Calculations on Hf3Si5Ge (space group C2) with PET-MAD-S 1.6 (machine-learned potential) yield a bulk modulus K of 133 GPa.
Calculations on CrRuP (space group Pnma) (pressurized to 2.5 GPa) with PBEsol+DMFT yield a calculated electronic band gap of 0.0 eV.
With DFT-r2SCAN, we obtain for MgLa2GeO6 (space group R-3) (-3% biaxial strain in the (0001) plane, other dimensions held) a calculated electronic band gap of 4.8 eV.
With DFT-PBEsol, we obtain for Ca3AlN3 (space group Cmcm) a formation enthalpy of -1.0 eV/atom.
Calculations on CrCu3 (space group Pmmn) (+2% (001) biaxial strain) with DFT-PBEsol yield a volume of 12 Å³/atom.
With MS1, we obtain for MoCr4Al (space group F-43m) (uniaxial strain ∥ [110]: -0.75%) a volume of 12 Å³/atom.
Calculations on VSe5 (space group Cmcm) (spins ferromagnetic) with vdW-DF-cx (remark: doubtful: it includes the strain energy of another functional's geometry) yield a formation enthalpy of -0.3 eV/atom.
Calculations on MgAu2Ga (space group Fm-3m) with DFT-PBEsol yield a volume of 17 Å³/atom. Experimentally, MgAu2Ga (P63/mmc) has a volume of 17.91 Å³/atom (297 K, diffraction).
Calculations on perovskite ScVO3 (uniaxial strain ∥ [010]: +1%) with DFT-HSE06 yield a volume of 10 Å³/atom.
With DFT-r2SCAN, we obtain for Sr6TaSe8 (space group Fm-3m) a D_calc of 4.723 g cm⁻³, a mean NN distance of 2.895 angstrom, an a-axis length of 12.35 angstrom and an average Se-site bond length (first coordination sphere) of 2.950 angstrom.
With mBEEF, we obtain for FeCu3C6N6 (space group P-31m) a magnetic moment per atom of 0.1 μ_B/atom.
With DFT-PBEsol, we obtain for Nb2SC MAX phase (space group P63/mmc) a mean density of states in a window of roughly ±0.2 eV centred on E_F of 0.419 states/eV per atom.